{"compound": "Li2ZnS2", "space_group": "P3m1", "system": "spin-restricted", "method": "DFT-r2SCAN", "calculated smallest direct gap [eV]": 2.77}
{"compound": "ZrTiO4", "space_group": "I4_1/amd", "system": "spin-restricted", "method": "DFT-r2SCAN", "calculated smallest direct gap [eV]": 3.92, "experiment": "ZrTiO4 (alloy, Pbcn): band gap 3.65 eV (diffuse reflectance at room temperature)"}
{"compound": "LuBiSe3", "space_group": "Fddd", "method": "DFT-HSE06", "calculated smallest direct gap [eV]": 1.79}
{"compound": "Li3Ni2OsO6", "space_group": "C2/m", "method": "DFT-r2SCAN", "calculated smallest direct gap [eV]": 1.22}